Computed values

Cs2BaSrAsSb (Pmm2) by PBEsol => V/N 45 Å^3/atom
sphalerite zinc telluride, uniaxial [111] strain of +1.6%, laterally clamped by LDA => E_strained − E_unstrained 1.978 meV/atom, axial stress under uniaxial loading (tensile positive) 1.423 GPa
TiZnSb (P4/nmm) by HSE06 => calculated energy gap 0.0 eV
YCuInAl4 (P4/mmm) by HSE06 => calculated energy gap 0.0 eV
Sr2Ag2SeTeF2 (P4mm) by LDA => me* 0.19 m_e
HfAuAl (P-6m2) by PBEsol => elastic Debye temperature θD 305.4 K
Ba3Y (P-6m2) by HSE06 (remark: doubtful) => Fermi velocity averaged over the Fermi surface 1.648 10⁵ m/s
CsBeAs (P-6m2) by vdW-DF3-opt1 => compression modulus 41 GPa
Ni2CuAl (P4/mmm) by RPA@r²SCAN => E_f -0.4 eV per atom [experiment: Ni2CuAl (alloy, Pm-3m): formation enthalpy = -155.6 kJ/mol (high-temperature direct reaction calorimetry)]
Au2AgPd2Sn (P-4m2), on the lattice of Au2AgIn2Sn by r2SCAN => electronic DOS in a window of about ±0.2 eV centered on the Fermi energy 0.467 states/eV per atom, isotropically averaged Drude plasma energy 4.160 eV, in-plane Drude plasma frequency 4.235 eV, unscreened plasma frequency along c 4.006 eV, ρ × λ (directional average) 17.15 10⁻¹⁶ Ω m², basal-plane resistivity scaling figure of merit (ρ0λ) 17.11 10⁻¹⁶ Ω m²
SrCaMgAsP (Cmc21) by GLLB-SC => me* 0.38 m_e
rock-salt aluminum nitride, -3% (110) biaxial strain, out-of-plane dimension fixed by GW (G0W0@LDA) => calculated lowest direct band-gap energy E_dir 8.130 eV [experiment: AlN (F-43m): smallest direct gap = 5.93 eV (film, spectroscopic ellipsometry)]
WNbS2Te2 (Cm) by rVV10 => electronic DOS in a window of about ±0.4 eV centered on the Fermi energy 0.482 states/eV per atom, maximum phonon frequency at Γ (simulation cell) 356.2 cm-1
Cs2O8IBr (I-4m2), (001) in-plane biaxial strain of +0.5% by LDA => calculated energy gap 2.6 eV
Hg3ZnSe4 (R3m), (11-20) in-plane biaxial strain of +2% by r²SCAN+D4 => calculated energy gap 0.0 eV
YPd2Al (P63/mmc), P = 6 GPa by OFR2 => V/N 18 Å^3/atom
In4GaAsSb4 (R3m), at 6 GPa by r2SCAN => electronic DOS in a window of about ±0.2 eV centered on the Fermi energy 0.022 states/eV per atom
Pt2GaSi (P4/mmm) by MS2 (remark: doubtful: it includes the strain energy of another functional's geometry) => E_f -0.3 eV per atom
strontium hafnate (R-3), +2% (0001) biaxial strain, out-of-plane dimension fixed by r2SCAN => E_strained − E_unstrained 13.13 meV/atom, mean in-plane stress σ∥ (positive = tensile) 6.823 GPa
In2SnI4 (C2/m) by MACE-MPA-0 (machine-learned potential) => V/N 47 Å^3/atom
RhNiP (P-62m) by MACE-MPA-0 (machine-learned potential) => E_f -0.6 eV per atom
BaP3 (C2/m), (100) in-plane biaxial strain of +1% by r²SCAN50 => calculated lowest direct band-gap energy E_dir 3.384 eV
SrLiAs (P63/mmc) by r2SCAN => directional harmonic mean hole mass ⟨1/mh*⟩⁻¹ 0.287 m_e
BaCaScNbO6 (F-43m) by PBEsol => calculated energy gap 2.8 eV